MACE-MPA-0 (machine-learned potential) run on (0 0 1)-oriented Lu2Te3 surface in Fddd, 18.9 Å film finished: surface energy = 0.35 J/m2
DFT-HSE06 run on NaHgF3 in R3c, (11-20) surface, 5.9 Å film finished: electron affinity = 4.12 eV
MACE-MPA-0 (machine-learned potential) run on CrFeCo4 in P-1 finished: shear modulus (Hill average) = 91.65 GPa, Young's modulus (Hill average) = 236.8 GPa, highest zone-centre vibration of the computed cell = 241.7 cm⁻¹, energy of mixing from CrCo2 and FeCo2 in the Cmcm structure = 10.79 meV/atom, Poisson's ratio (Hill average) = 0.292, longitudinal speed of sound in a polycrystal = 5.984 km/s
mBEEF run on Ti2Pt9Zn in P4/mmm, neutral V_Pt (site 2 of 4), 24-atom cell finished: density of states within about 0.4 eV of the Fermi level = 0.485 states/eV per atom
DFT-r2SCAN run on ordered ZnSe0.5Te0.5 in Cm, I_Se (site 2 of 2), 25% I finished: lattice constant a = 14.09 Å, lattice constant b = 4.301 Å, lattice constant c = 7.311 Å, mean distance from the doped site to its 4 nearest neighbours = 2.868 Å, change in volume per atom = 6.763 %
HSE06+D3(BJ) run on NbMo3S4Se4 in Pmm2, I_S (next to 3 Mo), 1 in 16 (remark: doubtful: it includes the strain energy of another functional's geometry) finished: substitution energy = 0.80 eV
AM05 run on GaAl3P2Sb2 in Cm, (010) surface, 8.2 Å film finished: ionization energy = 4.99 eV
rVV10 run on Bi2Sb2SeTe5 in C2/m, neutral V_Sb, 40-atom cell (remark: doubtful) finished: net spin moment of the cell = 0.266 μB, largest spin moment on one atom = 0.040 μB
DFT-r2SCAN run on (1 0 0)-oriented IrSbS surface in Pca21, 6.0 Å film finished: electron affinity = 4.51 eV
DFT-HSE06 run on Cu2MnGeS4 in I-42m, Cd_Cu, 1 in 8 (remark: doubtful: it includes the strain energy of another functional's geometry) finished: substitution energy = 1.08 eV
DFT-HSE06 run on Ca2IrPd3Ga4 in P-4m2, neutral Ir_Pd (4-fold site), 30-atom cell, from the pure elements (remark: doubtful: it includes the strain energy of another functional's geometry) finished: formation energy = 0.36 eV
rVV10 run on MoCl3Br in Immm finished: volume = 24.4 Å³/atom
DFT-r2SCAN run on SrMg2H6 in P4/mmm, neutral V_H (site 1 of 3), 72-atom cell finished: calculated widest gap near the Fermi level = 1.801 eV, calculated gap between filled and empty levels = 0.730 eV
DFT-PBEsol run on PtFe in Pmma finished: net magnetic moment = 1.57 μB/atom; vs measured: PtFe (P4/mmm): net moment = 1.7 μB/atom
DFT-r2SCAN run on UPtAl in P-62m, neutral V_Pt (next to 3 Al and 6 U), 27-atom cell, from the pure elements (remark: doubtful: it includes the strain energy of another functional's geometry) finished: formation energy = 5.09 eV
TM run on wolframite-type InVO4 in P2/c, Bi substituting for In, 1 in 4 (remark: doubtful: it includes the strain energy of another functional's geometry) finished: substitution energy = 0.95 eV
DFT-r2SCAN run on Sc4AgZn2Al in R-3m, neutral Zn vacancy, 32-atom cell, from the pure elements finished: formation energy = 1.69 eV
MS0 run on Co7Ni in Fm-3m finished: net magnetic moment = 1.63 μB/atom
DFT-r2SCAN run on Li7TaO6 in R3, As_Li (site 1 of 3), 1 in 14 finished: calculated widest gap near the Fermi level = 2.324 eV, calculated gap between filled and empty levels = 2.324 eV
r2SCAN+SOC run on WIr in P4/mmm, (110) surface, 5.8 Å film finished: density of states within about 0.2 eV of the Fermi level = 0.920 states/eV per atom
DFT-r2SCAN run on (1 0 0)-oriented Mg2ZrRh surface in I4/mmm, 4.3 Å film finished: density of states within about 0.2 eV of the Fermi level = 0.726 states/eV per atom
DFT-r2SCAN run on Zn3Ga2Ge3N8 in P-4, Sb_Ge (site 1 of 2), 8.33% Sb finished: lattice constant a = 4.551 Å, lattice constant c = 8.928 Å, mean distance from the doped site to its 4 nearest neighbours = 2.014 Å, change in volume per atom = 1.629 %
DFT (LDA) run on Zr3Ga3Al, (100)-oriented film, about 10 Å thick (on the ordered crystal's own axes), with Cd for the outermost Al finished: work function = 4.12 eV
DFT-r2SCAN run on Ta4Mo3 in R-3m, neutral Mo_Ta (site 1 of 2), 28-atom cell, Mo-rich finished: formation energy = -0.51 eV
DFT-PBEsol run on Ta4W3 in I4/mmm, neutral W_Ta (next to 9 Ta and 5 W), 35-atom cell finished: density of states within about 0.4 eV of the Fermi level = 0.785 states/eV per atom
DFT-r2SCAN run on (0 1 0)-oriented ZrPdSn surface in Pnma, 9.0 Å film finished: work function = 4.37 eV
EAM (force field) run on Ag5Cu in P-3m1 finished: shear modulus (Hill average) = 33.02 GPa, Young's modulus (Hill average) = 90.00 GPa, elastic constant C11 = 168.3 GPa, elastic constant C12 = 87.35 GPa, elastic constant C13 = 75.34 GPa, elastic constant C33 = 172.2 GPa
GW (G0W0 from r2SCAN) run on Cu2GaAlTe4 in Fmm2 finished: calculated band gap = 0.91 eV; vs measured: Cu2GaAlTe4 (alloy, I-42d): band gap = 1.42 eV (nanostructure)
PBEsol+D3 run on As2Se3 in C2/m, neutral V_As (3-fold site), 30-atom cell (remark: doubtful: the cell's symmetry or starting geometry may have kept it from a lower structure) finished: calculated widest gap near the Fermi level = 0.610 eV, calculated gap between filled and empty levels = 0.000 eV; vs measured: undoped As2Se3 (amorphous): optical gap = 1.8 eV (bulk glass)
DFT-PBEsol run on RbAgAu2Se2 in C2/m finished: static dielectric constant = 10.0
DFT-HSE06 run on (0 0 1)-oriented MgHfSb surface in P4/nmm, 22.0 Å film finished: calculated band gap = 0.00 eV
DFT-PBEsol run on Hf3Cu4Si4 in C2/m, Ga_Si (3-fold site), 1 in 12 finished: density of states within about 0.4 eV of the Fermi level = 0.380 states/eV per atom